Computed values

Compound, Space group, System, Theory, Calculated band gap [eV], measured
Co4AsP3O4, Cm, -, r²SCAN, 1.0, -
krypton, Im-3m, -, GW (G0W0@LDA), 11.3, Kr (solid): band gap 11.6 eV (ionization to conduction band bottom)
HfFe2O, Cmmm, spins up-up-down, HLE17, 0.0, -
Cu3K2P2Rb, R-3m, +1.5% uniaxial strain along [11-20], PBE0, 2.8, -
MgCu5S5Se, P3m1, -0.75% biaxial strain in the (0001) plane, HSE06, 0.0, -
SbPSe4, P-1, -, HSE06+D3, 1.7, -
Co3Al4, I4/mmm, +0.75% biaxial strain in the (001) plane, HSE06, 0.0, -
CuPb5, P4/mmm, -, r²SCAN+SOC, 0.0, -
carbon ditelluride, Pbcn, -, GW (G0W0@HSE06), 2.5, -
Pb3Se3Te4Zn4, R3m, on the lattice of Zn4Hg3Se3Te4, r²SCAN, 0.5, -
Br2Cl4HOs, C2/m, -3% biaxial strain in the (100) plane, HSE06+D3, 1.8, -
Ti2SnSe6, P-31m, -, r²SCAN+D3(BJ), 0.0, -
Ni3W, P6_3/mmc, -, rSCAN, 0.0, -
Al2O7Ti2, C2/c, -, sX-LDA, 5.2, -
Cu2GeSTe3Zn, Cm, -1.2% biaxial strain in the (001) plane, PBEsol, 0.0, -
ordered Hf0.25Ti0.75O2, P422, -, DD-PBE0+SOC, 3.7, -
orthorhombic PZO, -, -, DD-PBE0, 4.1, -
Y2AlBN4, P-6m2, on the lattice of In2AlBN4, LDA, 0.0, -
As3Ga7N3Sb, Imm2, "+2% uniaxial strain along [100], other dimensions held", HSE06, 0.0, -
As3B2In, P6_3mc, -, HSE06, 0.0, -
Cu2F8Mg, I422, -, B3PW91, 3.6, -
orthorhombic AgCNS, Pnnm, "+3% biaxial strain in the (001) plane, other dimensions held", HSE06, 3.5, "AgCNS (C2/c): band gap 3.4 eV (powder, nanostructure, diffuse reflectance)"
AlAs3Ga5N3, P3m1, -, PBEsol, 0.0, -
Al2AsCuSe2, I-4m2, on the lattice of CuAl2PSe2, HSE06, 2.0, -